PBE predicts that rock salt indium(III) nitride (space group Fm-3m) has a longitudinal wave speed c_L in a polycrystal of 5.920 km s⁻¹, an aggregate shear-wave velocity V_S of 3.409 km s⁻¹ and an elastic Debye temperature θ_D of 479.9 K. Experiment gives InN (P63mc) a Debye temperature of 660 K (calorimetric, fit over narrow temperature range, heat capacity Debye fit).
MACE-MPA-0 (machine-learned potential) predicts that La2FeAlO6 (space group Fm-3m) has a longitudinal wave speed c_L in a polycrystal of 6.710 km s⁻¹, an aggregate shear-wave velocity V_S of 3.874 km s⁻¹ and an elastic Debye temperature θ_D of 565.1 K.
r2SCAN gives Rb2BiNbO6 (space group Fm-3m) a longitudinal wave speed c_L in a polycrystal of 6.581 km s⁻¹, an aggregate shear-wave velocity V_S of 3.988 km s⁻¹ and an elastic Debye temperature θ_D of 543.9 K.
MACE-MPA-0 (machine-learned potential) gives Eu3CoO4 (space group Pm-3m) a longitudinal wave speed c_L in a polycrystal of 4.744 km s⁻¹, an aggregate shear-wave velocity V_S of 2.783 km s⁻¹ and an elastic Debye temperature θ_D of 372.9 K.
AM05 predicts that NaCl-type tin(II) sulfide has a longitudinal wave speed c_L in a polycrystal of 4.460 km s⁻¹, an aggregate shear-wave velocity V_S of 2.522 km s⁻¹ and an elastic Debye temperature θ_D of 290.7 K. Experimentally, SnS (Pnma) has a longitudinal speed of sound of 3715 m/s (ultrasonic pulse echo) and a transverse speed of sound of 1701 m/s (ultrasonic pulse echo). Experimentally, SnS (orthorhombic, Pnma) has a Debye temperature of 270 K (80 K).
PBEsol gives 2H-aluminum nitride a longitudinal wave speed c_L in a polycrystal of 10.54 km s⁻¹, an aggregate shear-wave velocity V_S of 6.059 km s⁻¹ and an elastic Debye temperature θ_D of 915.6 K. As measured, AlN (P63mc) has a longitudinal speed of sound of 10570 m/s, a transverse speed of sound of 6333 m/s, or 6.333 km/s (wurtzite) and a Debye temperature of 1150 K (wurtzite).
PBEsol gives GaP (space group P-6m2) a longitudinal wave speed c_L in a polycrystal of 5.067 km s⁻¹, an aggregate shear-wave velocity V_S of 2.490 km s⁻¹ and an elastic Debye temperature θ_D of 323.5 K. Measurements on GaP (F-43m) find a longitudinal speed of sound of 6.32 km/s (298 K) and a transverse speed of sound of 3.75 km/s. Measurements on GaP (zincblende, F-43m) find a Debye temperature of 456 K.
MACE-MPA-0 (machine-learned potential) gives MgPbAl4O8 (space group F-43m) (on the lattice of MgCdAl4O8) a longitudinal wave speed c_L in a polycrystal of 7.077 km s⁻¹, an aggregate shear-wave velocity V_S of 2.902 km s⁻¹ and an elastic Debye temperature θ_D of 449.6 K.
MACE-MPA-0 (machine-learned potential) gives ZnCd3S4 (space group P-43m) a longitudinal wave speed c_L in a polycrystal of 4.167 km s⁻¹, an aggregate shear-wave velocity V_S of 1.990 km s⁻¹ and an elastic Debye temperature θ_D of 229.1 K.
PET-OMat-S (machine-learned potential) predicts that K2TlIn (space group F-43m) has a longitudinal wave speed c_L in a polycrystal of 1.926 km s⁻¹, an aggregate shear-wave velocity V_S of 0.821 km s⁻¹ and an elastic Debye temperature θ_D of 84.53 K.
LDA gives zinc blende SiGe (space group F-43m) a longitudinal wave speed c_L in a polycrystal of 6.446 km s⁻¹, an aggregate shear-wave velocity V_S of 3.914 km s⁻¹ and an elastic Debye temperature θ_D of 469.8 K.
MACE-MPA-0 (machine-learned potential) predicts that copper aluminate spinel has a longitudinal wave speed c_L in a polycrystal of 7.886 km s⁻¹, an aggregate shear-wave velocity V_S of 3.965 km s⁻¹ and an elastic Debye temperature θ_D of 619.9 K.
PET-OMat-S (machine-learned potential) predicts that B20 ruthenium monosilicide has a longitudinal wave speed c_L in a polycrystal of 6.167 km s⁻¹, an aggregate shear-wave velocity V_S of 3.276 km s⁻¹ and an elastic Debye temperature θ_D of 460.5 K.
PET-OMat-S (machine-learned potential) gives B1 chromium monocarbide a longitudinal wave speed c_L in a polycrystal of 9.108 km s⁻¹, an aggregate shear-wave velocity V_S of 5.317 km s⁻¹ and an elastic Debye temperature θ_D of 862.9 K.
PW91 gives SnSe (tin monoselenide) (space group Fm-3m) (on the lattice of PbSe) a longitudinal wave speed c_L in a polycrystal of 3.564 km s⁻¹, an aggregate shear-wave velocity V_S of 2.135 km s⁻¹ and an elastic Debye temperature θ_D of 225.2 K. In experiments on unstrained SnSe (Pnma), the transverse speed of sound is 1250 m/s (ultrasonic pulse echo). In experiments on unstrained SnSe (phase not stated), the Debye temperature is 210 K (80 K). In experiments on unstrained SnSe (α, Pnma), the longitudinal speed of sound is 2717 m/s.
MACE-MPA-0 (machine-learned potential) gives rock-salt InSb (space group Fm-3m) a longitudinal wave speed c_L in a polycrystal of 3.194 km s⁻¹, an aggregate shear-wave velocity V_S of 1.623 km s⁻¹ and an elastic Debye temperature θ_D of 177.1 K. In experiments on InSb (F-43m), the longitudinal speed of sound is 3.66 km/s (298 K) and the transverse speed of sound is 1.91 km/s (293 K). In experiments on InSb (zinc blende, F-43m), the Debye temperature is 206 K (average value).
PBE gives Al3PAs2 (space group Imm2) a longitudinal wave speed c_L in a polycrystal of 6.330 km s⁻¹, an aggregate shear-wave velocity V_S of 3.621 km s⁻¹ and an elastic Debye temperature θ_D of 423.3 K.
PET-OMAD-S (machine-learned potential) predicts that fcc scandium has a longitudinal wave speed c_L in a polycrystal of 5.064 km s⁻¹, an aggregate shear-wave velocity V_S of 2.754 km s⁻¹ and an elastic Debye temperature θ_D of 319.0 K. As measured, Sc (P63/mmc) has a longitudinal speed of sound of 5.57 km/s (polycrystal, transducer transit time), a transverse speed of sound of 3.07 km/s and a Debye temperature of 360 K (calorimetric, low-temperature limit).
WC predicts that CaFeO2 (space group P4/mmm) (on the lattice of CaCuO2) has a longitudinal wave speed c_L in a polycrystal of 6.952 km s⁻¹, an aggregate shear-wave velocity V_S of 4.155 km s⁻¹ and an elastic Debye temperature θ_D of 604.4 K.
LDA predicts that GaAl4As5 (space group Imm2) has a longitudinal wave speed c_L in a polycrystal of 5.653 km s⁻¹, an aggregate shear-wave velocity V_S of 3.191 km s⁻¹ and an elastic Debye temperature θ_D of 374.8 K.
PET-OMat-S (machine-learned potential) gives fluorite-type PtAl2 (space group Fm-3m) (on the lattice of PtGa2) a longitudinal wave speed c_L in a polycrystal of 4.309 km s⁻¹, an aggregate shear-wave velocity V_S of 1.816 km s⁻¹ and an elastic Debye temperature θ_D of 232.5 K.
PBE gives Ga2AlPAs2 (space group Pm) a longitudinal wave speed c_L in a polycrystal of 5.449 km s⁻¹, an aggregate shear-wave velocity V_S of 3.199 km s⁻¹ and an elastic Debye temperature θ_D of 373.1 K.
PET-OMAD-S (machine-learned potential) gives NbN (niobium mononitride) (space group Fm-3m) (at 9 GPa) a longitudinal wave speed c_L in a polycrystal of 8.071 km s⁻¹, an aggregate shear-wave velocity V_S of 4.256 km s⁻¹ and an elastic Debye temperature θ_D of 652.4 K. Experimentally, NbN (Fm-3m) at ambient pressure has a Debye temperature of 363 K (calorimetric, heat capacity). Experimentally, NbN (hexagonal epsilon-NbN, P63/mmc) at ambient pressure has a longitudinal speed of sound of 8.77 km/s (ceramic, 300 K, ultrasonic interferometry) and a transverse speed of sound of 4.91 km/s (ceramic, 300 K, ultrasonic interferometry).
PBE predicts that L12 LaSn3 (space group Pm-3m) has a longitudinal wave speed c_L in a polycrystal of 3.529 km s⁻¹, an aggregate shear-wave velocity V_S of 1.930 km s⁻¹ and an elastic Debye temperature θ_D of 211.3 K. Experiment gives it a Debye temperature of 205 K (calorimetric, experimental value quoted from Bucher et al.).